Computed values

1. Sn₃GeSe₈ (P2/m), under uniaxial strain of +2% in the [100] direction: PBE+D3(BJ) calculated bandgap 0.00 eV
2. Sn₃SiO₈ (Pmmm), Pmmm ordered phase, 0% dissimilar pairs: PBE0@PBE calculated bandgap 3.30 eV
3. NaLiFe₂F₆ (Amm2), under uniaxial strain of -0.5% in the [100] direction: DFT-PBEsol volume 10.6 Å3/atom
4. InBSF₄ (F4̄3m): SevenNet-0 (machine-learned potential) volume 13.7 Å3/atom
5. CoRuAl2 (P4/mmm), +3% uniaxial strain along [001]: MACE-MPA-0 (machine-learned potential) (remark: without LO-TO splitting) maximum zone-center phonon frequency (no LO-TO splitting) 325 cm-1
6. Al₂PAs (P2₁3): DFT-PBE ρ 3.269 g/cm^3, average distance from each atom to its closest neighbor 2.384 Å, a 6.874 Å, ⟨d_NN⟩ (Al site, 4-fold coordination) 2.457 Å
7. zinc-blende magnesium oxide, at the lattice parameters of ZnO: DFT-PBEsol ν (Hill average) 0.339, speed of sound (longitudinal, polycrystalline) 8.142 km/s, S-wave velocity of the polycrystalline material 4.021 km/s, Debye temperature Θ_D from the average sound velocity 589.7 K [experiment: MgO (phase not stated): Poisson's ratio 0.18 (zero pressure); unstrained MgO (Fm-3m): longitudinal speed of sound 9.71 km/s (Voigt-Reuss-Hill average of measured elastic constants), transverse speed of sound 6.05 km/s (Voigt-Reuss-Hill average of measured elastic constants), Debye temperature 945 K (300 K, from elastic constants)]
8. GaSr₂VO₆ (P4/mmm): DFT-PBE volume 11.9 Å3/atom
9. Bi₄AsO₄I (C2/m): DFT-r2SCAN calculated bandgap 0.55 eV
10. CuCl₂ (copper(II) chloride), atomically thin sheet, biaxially strained in plane by +2%: HSEsol net spin moment 0.33 μB/atom
11. InAsO₄ (indium arsenate) (P3₁21): DFT-PBE electron effective mass 0.39 m_0
12. B₂NP (Cm): GFN1-xTB (tight binding) volume 9.1 Å3/atom